In the lab, OSr (Fm-3m) at ambient pressure shows a volume of 17.01 Å³/atom (diffraction). Calculations on rock-salt OSr (space group Fm-3m) (at 9 GPa) with rigid-ion Morse (force field) yield a volume of 15.5 Å³ per atom.
With PBEsol+D3(BJ), we obtain for zinc-blende AlP (space group F-43m) (+1.2% biaxial strain in the (001) plane) a volume of 20.3 Å³ per atom.
Calculations on Cl2Hf (space group Fm-3m) with PBEsol yield a volume of 19.2 Å³ per atom.
When MgH2O2 (P-3m1) is measured, the volume is 8.15 Å³/atom (diffraction). Calculations on brucite MgH2O2 (space group P-3m1) with PBE+D3(BJ) yield a volume of 7.9 Å³ per atom.